| Formula | Symmetry | Case | measured | Method | Remark | Result |
|---|---|---|---|---|---|---|
| rock salt thallium chloride | - | - | TlCl (CsCl type, Pm-3m): electronic permittivity = 5.1 (infrared reflectivity oscillator fit) | r²SCAN | - | high-frequency dielectric constant ε∞ 4.20 |
| Pd5TlSe | P4/mmm | - | - | r²SCAN+rVV10 | - | mass per unit volume 11.65 g/cm3; energy of cohesion 4.16 eV atom⁻¹; electronic density of states at the Fermi level N(EF) 0.442 per eV per atom |
| rhombohedral Ba2NdO6Sb | R-3, rhombohedral | - | - | HSE | 4f levels left out | calculated band gap Eg 5.7 eV |
| tetragonal Br6PoRb2 | I4/m, tetragonal | - | - | r²SCAN+rVV10 | - | mass per unit volume 4.53 g/cm3; decomposition energy (negative if stable) -95 meV/atom; energy of cohesion 2.71 eV atom⁻¹ |
| rhombohedral KAsF6 (potassium hexafluoroarsenate) | R-3, rhombohedral | - | highest zone-centre phonon = 703 cm⁻¹ (powder, infrared absorption) | r²SCAN+rVV10 | without LO-TO splitting | highest optical phonon frequency at Γ 692 cm-1 |
| tetragonal GaPd5Sn2 | I4/mcm, tetragonal | - | - | r²SCAN | - | formation enthalpy -0.5 eV atom⁻¹ |
| trigonal AsHNiSc | P3m1, trigonal | - | - | GGA-PBE | - | formation enthalpy -0.8 eV atom⁻¹ |
| NaGaO2 | R-3m | compare: structure | - | BEEF-vdW against the same structure | - | BEEF-vdW energy relative to the lower-energy structure reported in its trial 70 meV/atom |
| orthorhombic BiBr3 (bismuth bromide) | Cmcm, orthorhombic | - | BiBr3 (P21/c): formation enthalpy = -276.1 kJ/mol (298 K) | r²SCAN+D4 | - | formation enthalpy -0.8 eV atom⁻¹ |
| hexagonal KNi3Pb5 | P6/mmm, hexagonal | - | - | r²SCAN | - | formation enthalpy 0.0 eV atom⁻¹ |
| rhombohedral Ag2I2SnTe | R3m, rhombohedral | - | - | HSE06 with spin-orbit coupling | - | HSE06 lowest direct band gap minus fundamental band gap, both including spin–orbit coupling 0.13 eV; valley splitting at the valence band maximum (HSE06) 0.000 meV |
| NaPbSb | P63mc | - | - | r²SCAN+rVV10 | - | mass per unit volume 5.75 g/cm3; decomposition energy (negative if stable) 61 meV/atom; energy of cohesion 2.58 eV atom⁻¹; electronic density of states at the Fermi level N(EF) 0.13 per eV per atom |